First-principles data

At the HSE06 level, AuPF<sub>6</sub> (Fm-3m) shows a computed electronic band gap of 3.3 eV. At the BLYP level, SrCaPd<sub>2</sub>CuGe<sub>3</sub> (P1) shows a computed electronic band gap of 0.0 eV. At the PBEsol level, Zr<sub>5</sub>VC<sub>6</sub> (C2/m) (biaxially strained by -2.25% in the (001) plane) shows a computed electronic band gap of 0.0 eV. According to HSE12s, C16H4Cl4N4 (P-1) (at 0.5 GPa) has a computed electronic band gap of 2.3 eV. In the lab, GaS (3-layer polytype, R-3m) shows a band gap of 2.55 eV (film, room-temperature photoluminescence). According to HSE06+D3, gallium monosulfide (R-3m) (biaxially strained by +1% in the (10-10) plane) has a computed electronic band gap of 2.6 eV. When unstrained BiNbO4 (phase not stated) is measured, the band gap is 2.6 eV. At the LAK level, bismuth orthoniobate (Cmc2<sub>1</sub>) (+2% strain applied along the [100] axis) shows a computed electronic band gap of 2.9 eV. At the optPBE-vdW level, CoNi<sub>5</sub>S<sub>8</sub> (F-43m) shows a computed electronic band gap of 0.0 eV. According to LAK, cobalt(II) metaphosphate (P-31m) (remark: not the ground state) has a computed electronic band gap of 1.8 eV. At the HSE06 level, Ru<sub>2</sub>CuAl<sub>3</sub> (P4/mmm) shows a computed electronic band gap of 0.0 eV. According to PBEsol+DMFT, LaMnTiGe2 (I-4m2) has a computed electronic band gap of 0.0 eV. According to HSE06, Pr<sub>2</sub>Fe<sub>2</sub>O<sub>3</sub>Se<sub>2</sub> (I4/mmm) (remark: doubtful) has a computed electronic band gap of 1.1 eV. According to HSEsol, Sc<sub>4</sub>ZrFe<sub>5</sub> (P4/mmm) (pressure: 6 GPa) (remark: doubtful) has a computed electronic band gap of 0.0 eV. According to LDA, NaLi<sub>3</sub>O<sub>4</sub> (P1) (ordered, space group Cm) (remark: doubtful: the cells may differ in a second way, such as a distortion that only some of them made, so their differences needn't come from the stated change) has a computed electronic band gap of 2.0 eV. In experiments on TiSe2 (1T, normal state (1x1x1), P-3m1) at ambient pressure, the band gap is 0.07 eV (300 K, earlier equilibrium experiments). According to rMS-RPBEl, TiSe2 (R-3m) (at 8 GPa) has a computed electronic band gap of 0.0 eV. At the r2SCAN level, Zn<sub>4</sub>S<sub>2</sub>SeTe (P3m1) shows a computed electronic band gap of 0.8 eV. At the HSE06+D3 level, YLuCl<sub>2</sub>Br<sub>4</sub> (C2) (biaxially strained by +1.5% in the (001) plane) shows a computed electronic band gap of 5.5 eV. According to LDA, a free-standing 2D crystal of ordered GaTe0.25Se0.25S0.5 (-1.5% uniaxial strain along the shortest lattice vector) has a computed electronic band gap of 1.5 eV. According to DSH, MgSbTe2Cl (C2/m) has a computed electronic band gap of 2.0 eV. According to HSE06, CaPdS<sub>2</sub>O (Cmcm) (in the unit cell of SrPdS<sub>2</sub>O) has a computed electronic band gap of 0.0 eV. At the MN12-SX level, RaPtCl<sub>6</sub> (R-3m) ((0001) in-plane biaxial strain of +1.5%, no out-of-plane cell relaxation) shows a computed electronic band gap of 3.4 eV. According to PBEsol, LaPtGeN (P4/nmm) has a computed electronic band gap of 0.0 eV. According to LDA, Sn<sub>4</sub>SiS<sub>4</sub>Se<sub>6</sub> (P3m1) (remark: doubtful: the gap is so narrow that the bands may be crossed or inverted) has a computed electronic band gap of 0.1 eV. According to r²SCAN+SOC, LiYbAg2Sb2 (P-3m1) (+3% biaxial strain in the (0001) plane, other dimensions held) has a computed electronic band gap of 0.0 eV. At the HSE06 level, LiHg<sub>2</sub>TlTe<sub>4</sub> (P1) shows a computed electronic band gap of 0.5 eV.